the Hubbard-I limit (on PBEsol, with multiplets scaled to measurement) run on EuSb2O4Cl (space group P4/mmm) finished: valence-band-to-4f charge-transfer energy = 2.87 eV, lanthanide valence in the Hubbard-I approximation = 3
r²SCAN+rVV10 run on lead bismuth oxide Pb5Bi2O8 (space group P4mm) finished: volumetric mass density = 9.09 g/cm^3, signed distance to the hull of all other phases (positive above) = 128 meV atom⁻¹, cohesive energy per atom = 4.06 eV atom⁻¹
DFT-PBE run on Re3S4Br (space group P-1) finished: formation energy from the elements = -0.6 eV atom⁻¹
DFT-PBE run on intermetallic Au4Al (space group P213) finished: volumetric mass density = 15.53 g/cm^3, signed distance to the hull of all other phases (positive above) = -10 meV atom⁻¹, cohesive energy per atom = 3.34 eV atom⁻¹, Fermi-level density of states = 0.30 per eV per atom; vs experimental value: Au4Al (cubic): density 16.38 g/cm³ (X-ray density from lattice constant)
DFT-r2SCAN run on rhenium beryllium silicide Re3Be2Si4 (space group Fddd) finished: calculated VBM–CBM gap = 0.0 eV
r²SCAN+rVV10 run on InGa4BiSb4 (space group I-4) finished: volumetric mass density = 5.99 g/cm^3, signed distance to the hull of all other phases (positive above) = 14 meV atom⁻¹, cohesive energy per atom = 3.01 eV atom⁻¹
DFT-r2SCAN run on cadmium manganese sulfide Cd2MnS3 (space group Cm) finished: volume = 24 A^3/atom
DFT-r2SCAN run on YPdGe2 (space group Cmcm) finished: B_0 = 105 GPa
DFT-PBE run on intermetallic MoAl5 (space group P6322) finished: magnetic moment per atom = 0.0 μB/atom
r²SCAN+D4 run on BiBrF8 (space group P2/c) finished: formation energy from the elements = -1.6 eV atom⁻¹
DFT-HSE06 run on cesium sodium gold fluoride Cs2NaAuF6 (space group P4/mmm) finished: calculated VBM–CBM gap = 1.9 eV
r²SCAN+U+rVV10 run on Rb2MnCl5 (space group Cmc21) finished: volume = 30 A^3/atom
DFT-r2SCAN run on CsKCrO4 (space group P3m1) finished: volume = 20 A^3/atom
DFT-HSE06 run on BeLaBO4 (space group P63) finished: calculated minimum vertical gap between the valence and conduction bands = 6.13 eV
DFT-r2SCAN run on calcium yttrium oxide Ca7Y2O10 (space group P-1) finished: formation energy from the elements = -3.3 eV atom⁻¹
r²SCAN+U run on MoBe2I2Cl5 (space group Pc) finished: volume = 30 A^3/atom
DFT-r2SCAN run on WRe2Al (space group Fm-3m) finished: magnetic moment per atom = 0.0 μB/atom
DFT-r2SCAN run on intermetallic SrCdZn (space group P-6m2) finished: volume = 27 A^3/atom
a learned potential, harmonic, on a structure that the potential relaxed and DFT didn't run on erbium palladium boride ErPdB4 (space group I4/mmm) finished: lowest zone-center optical phonon frequency (MLIP, imaginary shown as negative) = 83 cm^-1, ω_max(Γ) (MLIP, no LO-TO splitting) = 1165 cm^-1, lowest phonon frequency at cell-doubling wavevectors from a machine-learning potential (negative if imaginary) = 73 cm^-1, most negative phonon frequency (MLIP, 0 if no imaginary modes) = 0 cm^-1, maximum phonon frequency (machine-learning potential) = 1165 cm^-1, ⟨ω_ph⟩ (ML potential) = 451 cm^-1
DFT-r2SCAN run on SiO2 (space group C2221) finished: formation energy from the elements = -3.0 eV atom⁻¹; vs experimental value: SiO2 (phase not stated): formation enthalpy -910.9 kJ/mol, or -3.147 eV/atom (298.15 K, solid)
DFT-r2SCAN run on alpha-molybdenum disilicide (space group I4/mmm) finished: modulus of rigidity = 196.3 GPa, Young's modulus E = 454 GPa; vs experimental value: shear modulus 164.8 GPa (tetragonal, sample density 5.991 g/cm3, about 96% dense), Young's modulus 420 GPa
DFT-PBE run on zirconium niobium phosphide ZrNbP (space group Pnma) finished: calculated VBM–CBM gap = 0.0 eV
r²SCAN+D4 run on Te2SO7 (space group Pmn21) finished: volumetric mass density = 4.61 g/cm^3, signed distance to the hull of all other phases (positive above) = -47 meV atom⁻¹; vs experimental value: density 4.61 g/cm³ (calculated from X-ray cell)
r²SCAN+D4 run on phosphorus tribromide (space group R-3) finished: volume = 34 A^3/atom